Simulation summary

Q: What does HSEsol give for AsCs2F6Rb (space group Fm-3m, No. 225)?
A: The calculated energy gap is 5.68 eV.

Task: estimate the HSE result for Mg2Cd6S7Se (space group P3m1).
Answer: calculated energy gap 2.01 eV

Q: What does HSE12s give for AgC2N3 (space group Pnma) (+2.4% biaxial strain in the (100) plane)?
A: The calculated energy gap is 5.00 eV.

Task: estimate the GGA-PBEsol result for full-Heusler TiFe2Ge (space group Fm-3m) (remark: doubtful: the gap is so narrow that the bands may be crossed or inverted).
Answer: calculated energy gap 0.10 eV

Q: What does r²SCAN+D3(BJ) give for LuAuO2 (space group R-3m)?
A: The calculated energy gap is 2.79 eV.

Task: estimate the r²SCAN result for Ir3GaGe2 (space group P6/mmm) (on the lattice of Co3GaGe2).
Answer: calculated energy gap 0.00 eV

Task: estimate the mBEEF result for MgHf3N4 (magnesium hafnium nitride) (space group I4/mmm, No. 139) (under uniaxial strain of +1.5% in the [001] direction).
Answer: calculated energy gap 0.00 eV

Q: What does HSE give for La7YO12 (lanthanum yttrium oxide) (space group Pm, No. 6)?
A: The calculated energy gap is 3.76 eV.

Q: What does LDA give for In5Ga3Te8 (space group Pm) (+1.5% biaxial strain in the (001) plane)?
A: The calculated energy gap is 0.00 eV.

Q: What does GW (G0W0 from HSE06) give for Mg3S2Te (space group P-3m1, No. 164)?
A: The calculated energy gap is 1.41 eV.

Task: estimate the PBEsol+DMFT result for Rb3RhH6 (space group Fm-3m) (at 6 GPa).
Answer: calculated energy gap 3.58 eV

Task: estimate the HSE result for ordered Ba2Sr0.5Ca0.5NBi (space group Cmmm, No. 65).
Answer: calculated energy gap 0.24 eV

Task: estimate the r²SCAN result for Pd2CuGa intermetallic (space group P4/mmm, No. 123) ((001) in-plane biaxial strain of +1.6%).
Answer: calculated energy gap 0.00 eV

Task: estimate the HSE result for NaNi2In2 intermetallic (space group C2/m, No. 12).
Answer: calculated energy gap 0.00 eV

Task: estimate the HSE result for wurtzite OZn.
Answer: calculated energy gap 2.35 eV
Experiment gives it a band gap of 3.37 eV (wurtzite).

Q: What does rev-vdW-DF2 give for MgGeO3 (space group P4mm)?
A: The calculated energy gap is 1.29 eV.
Experimentally, MgGeO3 (Pbca) has an optical gap of 5.68 eV (polycrystal, 295 K, diffuse reflectance).

Task: estimate the r²SCAN result for SrCaLa4O8 (space group Amm2).
Answer: calculated energy gap 3.12 eV

Task: estimate the r²SCAN result for MgZn5Se2Te4 (space group P3m1).
Answer: calculated energy gap 1.25 eV

Q: What does HSE give for Sr5Ag intermetallic (space group P4/mmm, No. 123) ((100) in-plane biaxial strain of +2%)?
A: The calculated energy gap is 0.00 eV.

Q: What does mBJ give for GeO6TaY (space group P312, No. 149)?
A: The calculated energy gap is 5.02 eV.

Task: estimate the HSE result for ordered In0.25Ga0.75P0.5Sb0.5 (space group Cmm2, No. 35) (under uniaxial strain of -1.5% in the [100] direction).
Answer: calculated energy gap 0.47 eV

Task: estimate the GGA-PBEsol result for arsenopyrite-type AsFeSe.
Answer: calculated energy gap 0.53 eV
When it is measured, the band gap is 0.6 eV (arsenopyrite type, ceramic, thermal gap, from data at 600-900 K, resistivity versus temperature).

Task: estimate the GGA-PBEsol result for HfLuNO2 (space group Imma, No. 74) (under 2.5 GPa).
Answer: calculated energy gap 0.71 eV

Q: What does LDA give for Nb2AlC MAX phase (space group P63/mmc) (+3.6% shear strain between [1-100] and [11-20])?
A: The calculated energy gap is 0.00 eV.
When unstrained Nb2AlC (P63/mmc) is measured, the band gap is 0 eV (a metal, no gap).